Computed values

Formula  Space group  Case  Method  Remark  Result  measured
RbKCa2As2  P4mm  -  r²SCAN  -  lowest zone-centre optic mode frequency (negative when imaginary) 47.26 cm^-1; orientation-averaged phonon thermal conductivity at 300 K 1.284 W m⁻¹ K⁻¹; κ_L perpendicular to c at 300 K 1.576 W m⁻¹ K⁻¹; lattice thermal conductivity in the c direction at 300 K 0.699 W m⁻¹ K⁻¹; orientation-averaged phonon thermal conductivity at 300 K for isotopically pure material 1.298 W m⁻¹ K⁻¹  -
Na2SiSeO6  R3  -  PBEsol  -  calculated minimum direct band gap 3.044 eV  -
Hf2MoAg  Fm-3m  -  r²SCAN  -  stiffness matrix element C44 65.35 GPa; Poisson's ratio ν_H in the Hill approximation 0.335; polycrystalline P-wave velocity 4.296 km/s; transverse elastic wave velocity in the polycrystal 2.142 km/s; θ_D^el 270.4 K  -
TiNbCoSi2  I-4m2  at 7.5 GPa  PBEsol  -  magnetic moment per atom 0.3 μB per atom  -
CaS3  Aea2  -  r2SCAN+D3(BJ)  -  hole effective mass (harmonic mean over directions) 0.657 m₀  -
HfZr2C3  P3m1  +0.8% biaxial strain in the (0001) plane  r²SCAN  -  atomic volume 16 Å³ per atom  -
Y2C  P-3m1  -  AM05  -  atomic volume 23 Å³ per atom  Y2C (R-3m): volume 22.71 Å³/atom (diffraction)
Sc4Sb3Se  Pm-3m  -  HSE06  doubtful: it includes the strain energy of another functional's geometry  ΔE_f -1.3 eV per atom  -
SnZnSe2  P63mc  -  HSE06  doubtful: it includes the strain energy of another functional's geometry  ΔE_f -0.5 eV per atom  -
In2WO6  P-31m  -  PBEsol  -  ΔE_f -1.8 eV per atom  -
Mg4ZnO5  I4/m  -  r²SCAN  -  electron effective mass 0.35 m₀  -
MgBeZn2Te4  R3m  -0.8% biaxial strain in the (10-10) plane  optB88-vdW  -  calculated minimum direct band gap 1.556 eV  -
Ca2La4Sn2AsN  I4/mmm  -  r²SCAN  -  DOS within ~0.2 eV of E_F 0.586 states/eV per atom  -
Mo3WO6  R3  -  vdW-DF2  doubtful: it includes the strain energy of another functional's geometry  ΔE_f -2.0 eV per atom  -
Sr2Br3Cl  P-4m2  -  r²SCAN  -  hole effective mass (harmonic mean over directions) 0.940 m₀; Voigt–Reuss–Hill shear modulus 10.70 GPa; Young's modulus (Voigt–Reuss–Hill average) 28.92 GPa; maximum zone-centre phonon frequency ω_max of the modelled cell 153.9 cm^-1; energy of mixing ΔE_mix (reference states: SrCl2 and SrBr2, both in space group Fm-3m) 11.26 meV atom⁻¹; Poisson's ratio ν_H in the Hill approximation 0.351  -
B2 CoZr  Pm-3m  -  AM05  not the ground state  calculated bandgap 0.0 eV  -